When Ba2ZnAs2 (space group Ibam) is calculated with MS1, the V/N is 31.0 Å³/atom. In experiments on Ba2ZnAs2 (Ibam), the volume is 30.14 Å³/atom (200 K, diffraction). We ran mBEEF on In2HgTeSe3 (space group Cm, #8) and found that its ΔE_f is -0.47 eV per atom. We ran DFT-LDA on Hg2CdMg3Se2Te4 (space group P1, #1) (remark: doubtful: it includes the strain energy of another functional's geometry) and found that its enthalpy of mixing ΔH_mix from the Cm end members Cd2HgSeTe2 and Mg2HgSeTe2 is -4.020 meV per atom. When PbZr2Ba3O9 (space group P-3m1, #164) (under biaxial strain of -0.75% in the (0001) plane) is calculated with r²SCAN, the ε_⊥ (normal to the (0001) plane) is 0.566 %. When Hg3S2Se (space group Imm2, #44) (lattice parameters set to Cd3S2Se values) is calculated with Stillinger-Weber (force field), the lowest Γ-point phonon frequency excluding acoustic modes (imaginary reported as negative) is 59.67 cm⁻¹. We ran GGA-PBEsol on AlGa3SbAs3 (space group Pm, #6) and found that its lowest Γ-point phonon frequency excluding acoustic modes (imaginary reported as negative) is 38.41 cm⁻¹. We ran rVV10 on bismuthinite (Bi2S3) (space group Pnma, #62) (uniaxial strain ε = -2.4% along [001]) and found that its V/N is 25.8 Å³/atom. When unstrained Bi2S3 (Pnma) is measured, the volume is 24.91 Å³/atom (diffraction). When Zr3HfNa2N6 (space group Cm, #8) is calculated with MACE-MPA-0 (machine-learned potential), the V/N is 13.2 Å³/atom. When Ti2SiGeO8 (space group I-4m2) is calculated with SevenNet-0 (machine-learned potential), the C44 is 40.05 GPa, the Hill-averaged Poisson ratio is 0.369, the longitudinal sound velocity v_l (polycrystalline) is 8.540 km s⁻¹, the transverse sound velocity v_t of the polycrystalline aggregate is 3.886 km s⁻¹ and the Debye temperature Θ_D from the average sound velocity is 597.1 K. When TiTa2W3 (space group P-3m1) is calculated with EAM (force field), the V/N is 16.8 Å³/atom. When cubic BN (uniaxial strain ε = -1.5% along [111]) is calculated with r²SCAN (remark: without LO-TO splitting), the highest phonon wavenumber at q = 0 (without LO–TO splitting) is 1088 cm⁻¹. As measured, unstrained BN (zinc blende (cubic), F-43m) has a highest zone-centre phonon of 1056 cm⁻¹ (Raman scattering). We ran HLE16 on CdHOBr (space group P63mc) and found that its mean high-frequency relative permittivity is 3.102, its polarization-averaged long-wavelength refractive index is 1.761 and its linear birefringence (e-ray index minus o-ray index) is -0.059. We ran r²SCAN+D3(BJ) on Sn3CdO4 (space group Amm2, #38) (+2% biaxial strain in (001), no Poisson relaxation) and found that its electronic density of states near the Fermi level (within about 0.2 eV) is 0.024 states/eV per atom, its E(ε) − E(0) is 6.715 meV per atom and its average in-plane normal stress (+ tensile, − compressive) is 3.000 GPa. We ran r²SCAN on WCs2O2S2 (space group C2/c, #15) and found that its V/N is 29.3 Å³/atom. We ran mTASK on TiSrF6 (space group R-3m, #166) and found that its harmonic mean of the directional hole effective masses is 2.904 mₑ. We ran GGA-PBEsol on Ca3SiO (space group Imma, #74) (uniaxial ε_[010] = -3.6%, ε_⊥ = 0) (remark: without LO-TO splitting) and found that its highest phonon wavenumber at q = 0 (without LO–TO splitting) is 461 cm⁻¹. We ran HSE on BaSe3 (space group C2/m) and found that its V/N is 29.3 Å³/atom. In the lab, BaSe3 (P-421m) shows a volume of 28.15 Å³/atom (diffraction). When SnTi5 (space group Cmmm, #65) is calculated with r²SCAN, the lowest Γ-point phonon frequency excluding acoustic modes (imaginary reported as negative) is 138.8 cm⁻¹. When Rb2TeO3 (space group P321) (-0.75% biaxial strain in the (0001) plane) is calculated with HSE, the V/N is 23.4 Å³/atom. Experiment gives unstrained Rb2TeO3 (C2/m) a volume of 22.73 Å³/atom (diffraction). When CoTi2 (space group I4/mcm, #140) is calculated with PET-OMat-S (machine-learned potential), the ΔE_f is -0.27 eV per atom. We ran PET-OMAD-S (machine-learned potential) on CuPdPtHf (space group I-4m2, #119) and found that its ΔE_f is -0.77 eV per atom. When UNa2O4 (space group I4/mmm, #139) is calculated with r²SCAN+D3(BJ), the lowest Γ-point phonon frequency excluding acoustic modes (imaginary reported as negative) is -43.98 cm⁻¹, the mean high-frequency relative permittivity is 3.575, the polarization-averaged long-wavelength refractive index is 1.891 and the linear birefringence (e-ray index minus o-ray index) is -0.260. We ran PET-OMat-S (machine-learned potential) on Cd5Mg2Te7 (space group Imm2, #44) and found that its ΔE_f is -0.58 eV per atom. When AuCaSb (space group P63mc, #186) (uniaxial strain ε = -2.4% along [1-100]) is calculated with GAM (remark: doubtful: this method may have relaxed the cell to another structure than the given one), the V/N is 27.1 Å³/atom. When unstrained AuCaSb (P63/mmc) is measured, the volume is 23.85 Å³/atom (diffraction).